Calculated properties

According to HSE12s, Fe5CoNi4 (P4/mmm) has a density of states N(E) averaged over approximately EF ± 0.2 eV of 0.437 states/eV per atom, a DOS spin polarization near EF of -51.14 % and a largest on-site spin moment of 3.506 μB.
At the WC level, a thin (110)-oriented layer of OsAl (about 11 Å thick, with Fe for the outermost Os) shows a density of states N(E) averaged over approximately EF ± 0.2 eV of 0.838 states/eV per atom, a DOS spin polarization near EF of -29.48 % and a largest on-site spin moment of 2.245 μB.
At the hybrid DFT (HSE06) level, Sc4InSnC2(11-20) (P-6m2) (5.0 Å film) (remark: doubtful) shows a density of states N(E) averaged over approximately EF ± 0.2 eV of 0.163 states/eV per atom.
At the DFT (PBEsol) level, Fe3Ga2(10-11) (R-3m) (10.1 Å film) shows a density of states N(E) averaged over approximately EF ± 0.2 eV of 0.776 states/eV per atom, a DOS spin polarization near EF of -34.97 % and a largest on-site spin moment of 2.679 μB.
At the AM05 level, the (110) surface of Rh5Cu (C2/m) (13.6 Å film) shows a density of states N(E) averaged over approximately EF ± 0.2 eV of 1.713 states/eV per atom.
At the hybrid DFT (HSE06) level, Pt3Pd2 (I4/mmm) shows a density of states N(E) averaged over approximately EF ± 0.2 eV of 1.245 states/eV per atom.
According to hybrid DFT (HSE06), Ti2Ge(10-10) (P-62m) (17.9 Å film) has a density of states N(E) averaged over approximately EF ± 0.2 eV of 0.489 states/eV per atom.
At the HSEsol level, ScZr5Rh6(010) (Cmmm) (6.9 Å film) shows a density of states N(E) averaged over approximately EF ± 0.2 eV of 0.472 states/eV per atom.
According to DFT (PBEsol), AgInSn (P2/m) (remark: doubtful) has a density of states N(E) averaged over approximately EF ± 0.2 eV of 0.417 states/eV per atom.
According to r²SCAN+rVV10, the (11-20) surface of TaCrAlC (P-6m2) (7.4 Å film) has a density of states N(E) averaged over approximately EF ± 0.2 eV of 0.392 states/eV per atom, a DOS spin polarization near EF of 32.33 % and a largest on-site spin moment of 2.722 μB.
According to DFT (PBEsol), Mn8Co (I4/mmm) (remark: not the ground state; doubtful: the cells may be in different spin or electronic states, so their differences needn't come from the stated change) has a density of states N(E) averaged over approximately EF ± 0.2 eV of 1.570 states/eV per atom.
According to DFT (PBEsol), GdAg2(110) (I4/mmm) (13.0 Å film) has a density of states N(E) averaged over approximately EF ± 0.2 eV of 1.062 states/eV per atom, a DOS spin polarization near EF of -40.95 % and a largest on-site spin moment of 7.001 μB.
According to HISS, BaIrRhP2 (I-4m2) has a density of states N(E) averaged over approximately EF ± 0.2 eV of 0.390 states/eV per atom.
At the hybrid DFT (HSE06) level, MoAl (Fd-3m) shows a density of states N(E) averaged over approximately EF ± 0.2 eV of 0.188 states/eV per atom.
At the r²SCAN+SOC level, W2NiP3(100) (C2/m) (18.2 Å film) shows a density of states N(E) averaged over approximately EF ± 0.2 eV of 0.474 states/eV per atom.
According to DFT (PBEsol), SrRu2Ge2(100) (I4/mmm) (6.4 Å film) has a density of states N(E) averaged over approximately EF ± 0.2 eV of 0.720 states/eV per atom.
According to DFT (PBEsol), V4Al3(100) (I4/mmm) (6.2 Å film) has a density of states N(E) averaged over approximately EF ± 0.2 eV of 0.895 states/eV per atom.
According to optB88-vdW, the (10-10) surface of Sc3RhCu2 (P-3m1) (11.8 Å film) has a density of states N(E) averaged over approximately EF ± 0.2 eV of 0.774 states/eV per atom.
As measured, NiFe (alloy, Fm-3m) has an ordered moment of 2.6 μB (for Fe, neutron diffuse scattering). At the rev-vdW-DF2 level, NiFe (I41/amd) shows a density of states N(E) averaged over approximately EF ± 0.2 eV of 1.089 states/eV per atom, an average band velocity magnitude at EF of 2.490 10⁵ m/s, a DOS spin polarization near EF of -70.69 % and a largest on-site spin moment of 2.601 μB.
According to HSE12, ordered Hf0.5Ti0.5N(11-20) (P63/mmc) (4.6 Å film) has a density of states N(E) averaged over approximately EF ± 0.2 eV of 0.281 states/eV per atom.
At the r²SCAN+rVV10 level, rhombohedral Ni3Se2(10-10) (6.9 Å film) shows a density of states N(E) averaged over approximately EF ± 0.2 eV of 0.743 states/eV per atom.
According to r²SCAN+rVV10, NiAu (P4/nmm) has a density of states N(E) averaged over approximately EF ± 0.2 eV of 0.724 states/eV per atom, an average band velocity magnitude at EF of 3.803 10⁵ m/s, a DOS spin polarization near EF of -56.11 %, a largest on-site spin moment of 0.730 μB and a mL (most magnetic element) of 0.065 μB.
According to vdW-DF3-opt2, TiRhCu (I4mm) has a density of states N(E) averaged over approximately EF ± 0.2 eV of 0.496 states/eV per atom and an average band velocity magnitude at EF of 2.861 10⁵ m/s.
At the BEEF-vdW level, the (100) surface of TiTa2W2Mo4 (C2/m) (6.4 Å film) shows a density of states N(E) averaged over approximately EF ± 0.2 eV of 0.910 states/eV per atom.